According to DFT (PBEsol), SrGa2 (P6/mmm, no. 191) has a cell volume per atom of 25.0 A^3/atom.
At the DFT-LDA level, AgCu (P4/mmm) (+3% uniaxial strain along [001]) shows a cell volume per atom of 13.7 A^3/atom.
According to vdW-DF, Sc3YIn2Ga3Sb9 (P31m) has a DOS near E_F (about ±0.4 eV) of 0.533 states/eV per atom.
At the DFT (PBEsol) level, ZrSiC2 (P3m1, no. 156) (P3m1 order with 25% unlike pairs) shows a calculated electronic band gap of 0.68 eV.
According to DFT (PBEsol), CsMgBr3 (P63/mmc, no. 194) (remark: without LO-TO splitting) has a highest optical phonon frequency at Γ of 328 cm-1.
At the DFT (PBE) level, Pt2SiGe (Pmc21, no. 26) (+0.75% uniaxial strain along [100]) shows a cell volume per atom of 16.2 A^3/atom.
At the r2SCAN meta-GGA level, Li2Ag (P6/mmm, no. 191) shows a lowest optical phonon frequency at Γ (imaginary shown as negative) of -88.91 cm-1.
According to mBJ, Ag3VO4 (P-1, no. 2) (+3% biaxial strain in the (001) plane, other dimensions held) (remark: doubtful) has an electron effective mass m* of 1.69 mₑ.
At the r2SCAN meta-GGA level, Cs2PtCl4 (P4/mmm) shows a cell volume per atom of 37.2 A^3/atom. In experiments on Cs2PtCl4 (Cmcm), the volume is 37.50 Å³/atom (diffraction).
According to SevenNet-l3i5 (machine-learned potential), Ni2SeS (P-6m2) (+1% uniaxial strain along [1-100]) has a total energy per atom referenced to zero strain of 0.012 meV per atom and a uniaxial normal stress (compression negative) of -0.002 GPa.
At the MACE-MPA-0 (machine-learned potential) level, Ba2SrSn3O9 (P-3m1, no. 164) (remark: without LO-TO splitting) shows a highest optical phonon frequency at Γ of 710 cm-1.
According to DFT (PBEsol), Co3NiSi8 (Cmmm) (-4.5% biaxial strain in the (001) plane, other dimensions held) has a DOS near E_F (about ±0.4 eV) of 0.243 states/eV per atom and a mean in-plane stress (negative in compression) of -25.25 GPa.
At the DFT (PBEsol) level, Li2AgHF2 (P-3m1) (+3% biaxial strain in the (0001) plane, other dimensions held) shows an average nearest-neighbor distance of 2.121 Å, a distance from hydrogen to the closest atom in its first coordination shell of 2.109 Å and a longest H bond length in the first coordination shell of 2.109 Å.
At the DFT (PBE) level, a sheet of HfMoSe2Te2 shows a DOS near E_F (about ±0.2 eV) of 0.584 states/eV per atom, a DOS spin polarization near E_F of -14.93 % and a maximum spin magnetic moment on a single atom of 0.266 Bohr magnetons.
According to SevenNet-0 (machine-learned potential), FeSe (P63/mmc, no. 194) has a cell volume per atom of 15.8 A^3/atom. Experimentally, it has a volume of 17.02 Å³/atom (diffraction).
At the AM05 level, W2MoN3 (P-6m2) shows a DOS near E_F (about ±0.2 eV) of 0.515 states/eV per atom.
According to r2SCAN meta-GGA, KGaSe2 (I-42d, no. 122) (+2.4% biaxial strain in the (001) plane, other dimensions held) has an average nearest-neighbor distance of 2.672 Å, a distance from gallium to the closest atom in its first coordination shell of 2.440 Å and a longest Ga bond length in the first coordination shell of 2.440 Å.
At the SevenNet-0 (machine-learned potential) level, TaNbP2 (Imm2, no. 44) (+2.4% biaxial strain in the (010) plane, other dimensions held) (remark: without LO-TO splitting) shows a highest optical phonon frequency at Γ of 291 cm-1.
According to r2SCAN meta-GGA, SnCSi6 (R3m, no. 160) (+1.5% biaxial strain in the (0001) plane, other dimensions held) (remark: doubtful) has a DOS near E_F (about ±0.2 eV) of 0.057 states/eV per atom.
At the PET-OMAD-S (machine-learned potential) level, ilmenite NaSbO3 shows a bulk modulus K of 75 GPa.
At the MACE-MPA-0 (machine-learned potential) level, Ta2WSi6 (C222, no. 21) (remark: without LO-TO splitting) shows a highest optical phonon frequency at Γ of 412 cm-1.
According to DFT (PBEsol), CsBiMo2O8 (P-3m1, no. 164) (remark: without LO-TO splitting) has a highest optical phonon frequency at Γ of 941 cm-1.
According to DFT (PBEsol), Hf3SnO8 (P-4m2, no. 115) has a formation energy from the elements of -3.14 eV atom⁻¹.
At the DFT (PBE) level, rock salt VC shows a stiffness matrix element C44 of 192.2 GPa, a Poisson's ratio from the Hill-averaged bulk and shear moduli of 0.216, a v_L (polycrystal) of 10.10 km/s, a polycrystalline transverse sound velocity of 6.079 km/s and a Debye temperature (elastic) of 962.8 K. Experimentally, it has a Poisson's ratio of 0.22 (298 K).
At the PBE+D3(BJ) level, Hg3S2Se (C2, no. 5) (+1% biaxial strain in the (001) plane) shows an a of 7.353 Å, a cell length b of 4.272 Å, a c-axis length of 19.05 Å, a density of 8.267 g/cc, an average nearest-neighbor distance of 2.425 Å and a distance from sulfur to the closest atom in its first coordination shell of 2.392 Å.
According to r2SCAN meta-GGA, SiC7 (P-43m, no. 215) has a cell volume per atom of 6.8 A^3/atom.
At the SevenNet-l3i5 (machine-learned potential) level, CoIr2Si6 (P-3m1, no. 164) shows a stiffness matrix element C11 of 158.4 GPa, a stiffness matrix element C12 of 123.8 GPa, a stiffness matrix element C13 of 153.2 GPa, a stiffness matrix element C33 of 256.3 GPa and a stiffness matrix element C44 of 25.41 GPa.
According to DFT-LDA, Ti2VMoN4 (Cm, no. 8) has a DOS near E_F (about ±0.2 eV) of 0.485 states/eV per atom.
At the DFT (PBEsol) level, BaFe2SnO6 (R3) (on the lattice of BaFe2TiO6) shows a net magnetic moment μ of 0.00 μ_B/atom.
According to r2SCAN meta-GGA, a 2D sheet of InGaS2 (remark: doubtful) has a CBM depth below vacuum of 4.41 eV.
According to rigid-ion Morse (force field), MnGeO3 (R3c, no. 161) (-3.6% biaxial strain in the (0001) plane) (remark: doubtful) has a total energy per atom referenced to zero strain of 38.77 meV per atom and a mean in-plane stress (negative in compression) of -17.92 GPa.
At the PET-OMat-S (machine-learned potential) level, FeCo6Ni (Pm, no. 6) shows a bulk modulus K of 174 GPa.